DFT results

According to PBE, HfSiC2 (space group P3m1) (remark: doubtful) has a hole mass (harmonic mean over directions) of 1.394 m_e.

According to LDA, Ta₂Nb₂Si₃Ge (space group Pm) ((001) in-plane biaxial strain of +0.75%) has a calculated band gap of 0.0 eV.

According to PET-OMAD-S (machine-learned potential), Zn₂HgSeTe₂ (space group I4̄m2) has an elastic constant C44 of 28.80 GPa, a Poisson's ratio (Hill average) of 0.323, a longitudinal speed of sound in a polycrystal of 3.415 km/s, a transverse speed of sound in a polycrystal of 1.746 km/s and an elastic Debye temperature of 191.7 K.

At the r2SCAN level, MgMnFeO₄ (space group Pmn2₁) shows a largest spin moment on one atom of 4.070 μB.

At the PBE level, ZrVN2 (space group P4/mmm) shows a density of states within about 0.2 eV of the Fermi level of 0.708 states/eV per atom and a mean Fermi velocity of 3.870 10⁵ m/s.

At the PBEsol level, RbNb2O5 (space group Cmmm) (-2.25% biaxial strain in the (001) plane, other dimensions held) shows a density of states within about 0.2 eV of the Fermi level of 0.182 states/eV per atom, an energy relative to the unstrained cell of 20.67 meV/atom and a mean in-plane stress, positive in tension of -11.97 GPa.

According to MACE-MPA-0 (machine-learned potential), cobalt pentlandite (Co₉S₈) has a volume of 14 Å³/atom. Measurements on it find a volume of 14.39 Å³/atom (diffraction).

At the PBEsol level, Ge₆Si₅C (space group P3m1) shows a lattice constant a of 3.802 Å, a lattice constant c of 18.91 Å, a density of 4.125 g/cm³, a mean distance to the nearest neighbour of 2.293 Å, a shortest distance from C to its first shell of neighbours of 2.011 Å and a longest distance from C to its first shell of neighbours of 2.265 Å.

At the PBEsol level, HfZrTi₂N₄ (space group Cm) shows a density of states within about 0.2 eV of the Fermi level of 0.393 states/eV per atom.

According to HSE06@PBE, HfZrGe2O8 (space group I-4) has a calculated smallest direct gap of 6.229 eV.

At the PBE+D3(BJ) level, zinc-blende InP (space group F-43m) (+1% uniaxial strain along [111]) (remark: without LO-TO splitting) shows a top optical phonon of 298 cm-1. Measurements on unstrained InP (zinc blende (B3), F-43m) find a highest zone-centre phonon of 306.9 cm⁻¹ (confocal micro-Raman).

At the LDA level, cubic cadmium monosulfide (space group F4̄3m) (at a pressure of 2 GPa) shows a volume of 23 Å³/atom. Experiment gives CdS (F-43m) at ambient pressure a volume of 24.81 Å³/atom (diffraction).

At the r2SCAN level, BaPtBi (space group P-6m2) (at 2 GPa) shows a volume of 30 Å³/atom.

At the EAM (force field) level, D022 TaAl3 (space group I4/mmm) shows an elastic constant C11 of 115.9 GPa, an elastic constant C12 of 156.6 GPa, an elastic constant C13 of 92.44 GPa, an elastic constant C33 of 110.4 GPa and an elastic constant C44 of 33.23 GPa.

At the PBEsol level, LaAl₂BiO₆ (space group R32) (lattice parameters set to LaRu₂BiO₆ values) shows a mean distance to the nearest neighbour of 2.095 Å and a mean distance from the Al site to its 6 nearest neighbours of 1.997 Å.

According to vdW-DF-C09, MnRu (space group Amm2) (lattice parameters set to MnNi values) has a density of states within about 0.4 eV of the Fermi level of 0.917 states/eV per atom.

According to PET-OMAD-S (machine-learned potential), GaAl2N3 (space group I-4m2) has a shear modulus (Hill average) of 109.1 GPa, a Young's modulus (Hill average) of 274.8 GPa, an elastic constant C11 of 368.0 GPa, an elastic constant C12 of 57.19 GPa, an elastic constant C13 of 147.4 GPa and an elastic constant C33 of 272.8 GPa.

At the r2SCAN level, Cd₃Hg₃Zn₂Se₈ (space group Cmm2) shows a volume of 27 Å³/atom.

At the LDA level, TaNb₃S₄Se₄ (space group P3m1) (remark: doubtful) shows a density of states within about 0.4 eV of the Fermi level of 0.675 states/eV per atom.

At the rVV10 level, W₂MoN₃ (space group P3m1) shows an energy of formation of -0.2 eV/atom.

According to PBEsol, ScInGaN3 (space group Imm2) (+1.2% biaxial strain in the (001) plane) has an energy relative to the unstrained cell of 1.789 meV/atom and a mean in-plane stress, positive in tension of 1.797 GPa.

At the SevenNet-l3i5 (machine-learned potential) level, LiPd₂Sn (space group Fm3̄m) shows a volume of 16 Å³/atom. In experiments on LiPd2Sn (Fm-3m), the volume is 15.36 Å³/atom (diffraction).

At the PBE level, ScAlN₂ (space group Cm) ((010) in-plane biaxial strain of -1%) shows a volume of 12 Å³/atom.

According to PBE, Sr2Zr2OSe5 (space group Amm2) (at 1.5 GPa) has a volume of 26 Å³/atom.

At the PET-OMat-S (machine-learned potential) level, Co₂HfWO₈ (space group Amm2) (remark: not the ground state) shows a volume of 14 Å³/atom.

At the PBEsol level, HgCd₃S₂Se₂ (space group P3m1) ((0001) in-plane biaxial strain of +3%) shows a volume of 28 Å³/atom.

According to PBEsol, TaNb₇N₈ (space group P2/m) has a calculated band gap of 0.0 eV.

At the PBE+D3(BJ) level, TaMoS₄ (space group P6̄m2) shows a lattice constant a of 3.227 Å, a lattice constant c of 12.00 Å, a density of 6.216 g/cm³, a mean distance to the nearest neighbour of 2.433 Å, a shortest distance from Mo to its first shell of neighbours of 2.415 Å and a longest distance from Mo to its first shell of neighbours of 2.415 Å.

At the MACE-MPA-0 (machine-learned potential) level, hafnium germanate (HfGeO₄) (space group Cmmm) shows a bulk modulus of 195 GPa. When HfGeO4 (I41/a) is measured, the bulk modulus is 242 GPa.

According to PBEsol, LS2 (Li₂Si₂O₅) (space group Ccc2) ((001) in-plane biaxial strain of +3%) has a longest distance from Si to its first shell of neighbours of 1.670 Å and a strain normal to the (001) plane of -1.740 %.

According to PBEsol, InAlO₃ (space group R3̄c) has a hole mass (harmonic mean over directions) of 1.729 m_e, a shear modulus (Hill average) of 76.41 GPa, a Young's modulus (Hill average) of 202.9 GPa, an elastic constant C11 of 328.9 GPa and an elastic constant C12 of 228.9 GPa.

According to PBE, Nb₂TaCN₂ (space group P3m1) has an energy of formation of -0.9 eV/atom.